First-principles data

MgCdZn8O10 [P3m1] | MACE-MPA-0 (machine-learned potential) (remark: without LO-TO splitting) | top zone-centre optical mode: 563 1/cm
tetragonal rutile VO2, uniaxial [001] strain of +1% | PBEsol | net magnetization: 0.33 μB per atom
costibite CoSbS [Pmn21], under biaxial strain of -1% in the (100) plane | PBEsol | volume per atom: 16.2 Å^3/atom [lab value: unstrained CoSbS (Pmn21): volume 17.15 Å³/atom (diffraction)]
In2GaAs3 [P3m1] | PBE | volume per atom: 27.7 Å^3/atom
SrSeO4 [F-43m] | PBEsol | mass density: 3.687 g/cm³ | average nearest-neighbor distance ⟨dNN⟩: 1.893 angstrom | unit-cell edge length a: 7.461 angstrom | mean bond length between the Sr site and its 12 nearest neighbours: 3.087 angstrom [lab value: SrSeO4 (orthorhombic): density 4.23 g/cm³]
InGa2AlSb4 [Pmm2], -2.4% biaxial strain in the (001) plane | LDA | volume per atom: 29.0 Å^3/atom
GeBi2Se2Te2 [Imm2] | PBEsol | E_f: -0.13 eV per atom
galena (PbS) [Fm-3m] | r2SCAN | calculated band-gap energy: 0.67 eV [lab value: band gap 0.41 eV (powder, diffuse reflectance)]